Zn4B6O13 (I-43m): calculated and measured properties

### C12
| source | value | notes |
|---|---|---|
| r2SCAN | 144 GPa | calculated |
| lab | 137.6 GPa | ultrasonic resonance |

### Static dielectric constant
| source | value | notes |
|---|---|---|
| r2SCAN | 7.33 | calculated |
| r²SCAN+rVV10 | 7.3 | calculated |
| lab | 7.24 | on a single crystal |
| lab | 6.8 | polycrystal, 293 K, impedance spectroscopy at 1 MHz |

### Lattice constant a
| source | value | notes |
|---|---|---|
| HSE06 | 7.467 Å | calculated |
| r2SCAN | 7.463 Å | calculated |
| lab | 7.473 Å | 180 K, diffraction |

### C11
| source | value | notes |
|---|---|---|
| r2SCAN | 315 GPa | calculated |
| lab | 312.2 GPa | ultrasonic resonance |

### Volume
| source | value | notes |
|---|---|---|
| HSE06 | 9.05 Å³/atom | calculated |
| PBEsol | 9.04 Å³/atom | calculated |
| r2SCAN | 9.03 Å³/atom | calculated |
| r²SCAN+rVV10 | 8.98 Å³/atom | calculated |
| lab | 9.07 Å³/atom | 120 K, diffraction |

### Band gap
| source | value | notes |
|---|---|---|
| G0W0 with spin-orbit coupling | 6.60 eV | calculated |
| r²SCAN+rVV10 | 4.06 eV | calculated |
| DD-RSH-CAM with spin-orbit coupling | 7.63 eV | calculated |
| an optimally tuned hybrid with spin-orbit coupling | 7.08 eV | calculated |
| HSE06 | 5.47 eV | calculated |
| r2SCAN | 4.10 eV | calculated |
| TASK | 5.32 eV | calculated |
| DD-r²SCANH with spin-orbit coupling | 7.22 eV | calculated |
| PBEsol | 3.52 eV | calculated |
| GW (G0W0 from r²SCAN) | 6.60 eV | calculated |
| lab | 5.71 eV | UV cutoff edge in transmission |
| lab | 5.82 eV | powder, absorption spectroscopy |
| lab | 5.8 eV | - |